Calculations on B3 zinc oxide (temperature: 300) with Boltzmann equation in r2SCAN yield a mean lattice thermal conductivity at 300 K by the Boltzmann equation in r2SCAN of 52.95 W/(m K), a lattice thermal conductivity in its worst direction at 300 K by the Boltzmann equation in r2SCAN of 52.95 W/(m K), a ratio of the best direction's lattice thermal conductivity to the worst's at 300 K by the Boltzmann equation in r2SCAN of 1.00, a mean width of the phonons, as a share of their frequency, at 300 K by the Boltzmann equation in r2SCAN of 0.72 % and a share of the lattice thermal conductivity that is tunnelling between modes at 300 K by the Boltzmann equation in r2SCAN of 0.50 %. Experiment gives ZnO (P63mc) a thermal conductivity of 60 W/(m K) (300 K). Calculations on lithium metaborate (Pna2₁) with an optimally tuned hybrid yield a theoretical band gap of 11.97 eV. In experiments on LiBO2 (P21/c), the optical gap is 7.56 eV (vacuum-UV transmission cutoff). Calculations on Li₂HgGeSe₄ (P4̄2m) with DFT-r2SCAN yield a density of 5.02 g/cm³, an energy above competing phases of 24 meV/atom and a cohesive energy of 2.94 eV/atom. In the lab, Li2HgGeSe4 (orthorhombic, Pmn21) shows a density of 5.119 g/cm³ (calculated from X-ray cell). Calculations on CdSb₂ (P4₁2₁2) with r2SCAN, on the structure from r2SCANh yield an electronic permittivity in r2SCAN of 12.13.